DFT results

At the PET-OMAD-S (machine-learned potential) level, Zr$_{5}$Nb$_{2}$N$_{7}$ (C2/m) shows a formation energy of -1.74 eV/atom.
According to r²SCAN, ordered InAs$_{0.5}$Sb$_{0.5}$ (P3m1) (at 3 GPa) has a lattice constant a of 4.387 Å, a lattice constant c of 7.242 Å, a density of 5.865 g/cm³, a mean distance to the nearest neighbour of 2.654 Å, a shortest distance from As to its first shell of neighbours of 2.610 Å and a longest distance from As to its first shell of neighbours of 2.654 Å.
According to rev-vdW-DF2, Ge$_{2}$Si$_{3}$C$_{3}$Sn$_{2}$ (P3m1) (ε$_{biax}$ = +0.5% in the (0001) plane) has a density of states within about 0.2 eV of the Fermi level of 0.166 states/eV per atom, an energy relative to the unstrained cell of 0.511 meV/atom and a mean in-plane stress, positive in tension of 1.128 GPa.
According to r²SCAN, FeI2 (P-3m1) has a density of states within about 0.4 eV of the Fermi level of 0.742 states/eV per atom and a largest spin moment on one atom of 3.584 μB. In experiments on FeI2 (P-3m1), the ordered moment is 3.7 μB (for Fe).
At the PBEsol level, ordered Ba$_{0.5}$Ca$_{0.5}$HfO$_{3}$ (Pmm2) shows a mean electron effective mass of 0.63 m_e.
According to rev-vdW-DF2, In$_{3}$PAsSb (Imm2) has a volume of 30.7 Å³/atom.
According to r²SCAN, argutite (GeO$_{2}$) (ε$_{biax}$ = +2% in the (100) plane) has a hole mass (harmonic mean over directions) of 1.434 m_e, an energy relative to the unstrained cell of 9.771 meV/atom and a mean in-plane stress, positive in tension of 8.675 GPa.
According to PBE, ordered In$_{0.25}$Ga$_{0.75}$N (P3m1) (under uniaxial strain of -2.4% in the [0001] direction, other dimensions fixed) has a hole mass (harmonic mean over directions) of 0.514 m_e, an energy relative to the unstrained cell of 7.799 meV/atom and a uniaxial stress, positive in tension of -8.013 GPa.
According to PET-MAD-S 1.6+D3(BJ) (machine-learned potential), InGa3Te4 (P3m1) has a volume of 31.5 Å³/atom.
At the SevenNet-l3i5 (machine-learned potential) level, ordered CaMg$_{0.5}$Zn$_{1.5}$O$_{3}$ (R3) shows a bulk modulus of 98 GPa.
According to PBE0@PBE, Be4TeO7 (F-43m) has a calculated smallest direct gap of 4.016 eV.
At the PET-OMat-S (machine-learned potential) level, an atomically thin sheet of PtS$_{2}$ shows a mean in-plane Young's modulus of the sheet of 71.04 N/m.
At the r²SCAN level, Ta2SiGe (Pmm2) (+0.5% uniaxial strain along [010]) shows a lowest optical phonon at the zone centre (negative if imaginary) of 127.0 cm⁻¹.
According to PBEsol, TiC (F-43m) (on the lattice of SnC) has a bulk modulus of 66 GPa. Measurements on unstrained TiC (Fm-3m) find a bulk modulus of 240 GPa.
At the r²SCAN+rVV10 level, Pb$_{3}$BrI$_{5}$ (P3m1) shows a bulk modulus of 15 GPa.
At the PBE level, tetragonal SrRuO$_{3}$ (I4/mcm) shows a density of states within about 0.2 eV of the Fermi level of 0.453 states/eV per atom, a spin polarisation near the Fermi level of -31.85 % and a largest spin moment on one atom of 1.270 μB. Experimentally, SrRuO3 (Pnma) has an ordered moment of 1.4 μB (for Ru, neutron powder diffraction).
At the PBE level, MgTaO$_{3}$ (Pm$\bar{3}$m) shows a density of 6.611 g/cm³, a mean distance to the nearest neighbour of 2.161 Å, a lattice constant a of 3.992 Å and a mean distance from the Ta site to its 6 nearest neighbours of 1.996 Å.
According to LDA, orthorhombic BaPbO$_{3}$ (under uniaxial strain of -1.5% in the [100] direction, other dimensions fixed) has a mean electron effective mass of 0.49 m_e.
According to PBEsol, ordered AlAs$_{0.25}$P$_{0.75}$ (P$\bar{4}$3m) (ε$_{biax}$ = -0.75% in the (111) plane) has a lattice constant a of 5.507 Å, a density of 2.742 g/cm³, a mean distance to the nearest neighbour of 2.376 Å, a shortest distance from As to its first shell of neighbours of 2.424 Å, a longest distance from As to its first shell of neighbours of 2.433 Å and a strain normal to the (111) plane of 0.430 %.
At the PBEsol level, Ag$_{3}$Zn$_{3}$CdSn (Pmm2) (+1.6% (100) biaxial strain, out-of-plane dimension fixed) shows a mean distance to the nearest neighbour of 2.758 Å, a shortest distance from Sn to its first shell of neighbours of 3.051 Å and a longest distance from Sn to its first shell of neighbours of 3.401 Å.
At the r²SCAN level, B2 AlNi (Pm-3m) shows an elastic constant C13 of 149.8 GPa, an elastic constant C33 of 232.1 GPa, an elastic constant C44 of 134.9 GPa, a Poisson's ratio (Hill average) of 0.297, a longitudinal speed of sound in a polycrystal of 6.892 km/s and a transverse speed of sound in a polycrystal of 3.706 km/s. Experiment gives it a C44 of 112.1 GPa (B2) and a Poisson's ratio of 0.31 (single crystal, aggregate average of measured single-crystal constants).
According to PET-OMAD-S (machine-learned potential), ReMoO$_{6}$ (P4mm) has a lowest optical phonon at the zone centre (negative if imaginary) of 49.37 cm⁻¹.
At the vdW-DF-cx level, ordered W$_{0.75}$Mo$_{0.25}$Se$_{2}$ (Pm) shows a volume of 20.9 Å³/atom.
At the r²SCAN+rVV10 level, WVS4 (P-3m1) shows a net magnetic moment of 0.16 μB/atom.